Calculated properties

At the PBEsol level, Zr₂Ir₃Ni₃ (space group #47) shows a formation energy of -0.59 eV per atom.

At the r²SCAN+rVV10 level, BaSrNi₂S₆ (space group #187) (1 + 1 superlattice) shows a formation energy of -1.16 eV per atom.

According to r2SCAN, Pt₁₀CdIn (space group #65) (1 + 1 superlattice) has a formation energy of -0.22 eV per atom.

At the PET-MAD-S 1.6 (machine-learned potential) level, IrGe (space group #62) shows a formation energy of -0.33 eV per atom. Experiment gives it a formation enthalpy of -66.21 kJ/mol (direct synthesis calorimetry).

According to r2SCAN, Mg₃Cd₃Se₂Te₄ (space group #8) has a formation energy of -0.91 eV per atom.

According to LDA, MnCoGe (space group #194) has a formation energy of -0.20 eV per atom.

According to PET-OMat-S (machine-learned potential), MnAg4ZnAl2 (space group P4/mmm) has a formation energy of -0.02 eV per atom.

At the PBEsol level, ScTaIr₂Sb₂ (space group #31) shows a formation energy of -0.77 eV per atom.

According to PBEsol, IrSn₄ (space group #68) has a formation energy of -0.24 eV per atom.

At the PBEsol level, Ca2Eu2As2O (space group I4/mmm) (1 + 1 superlattice) shows a formation energy of -1.77 eV per atom.

At the r2SCAN level, Ta₂AsP (space group #8) shows a formation energy of -0.82 eV per atom.

According to PET-OMat-S (machine-learned potential), CdY₃Al₂ (space group #123) has a formation energy of -0.41 eV per atom.